Ga4PAs3 (space group P-43m) by HSE06+D3(BJ) => calculated smallest valence-to-conduction band gap at the same k-point 1.765 eV; vs expt.: Ga4PAs3 (alloy, F-43m): band gap 1.72 eV (film, photoluminescence)
TiSiC2 (space group P63mc) by revPBE => calculated smallest valence-to-conduction band gap at the same k-point 1.030 eV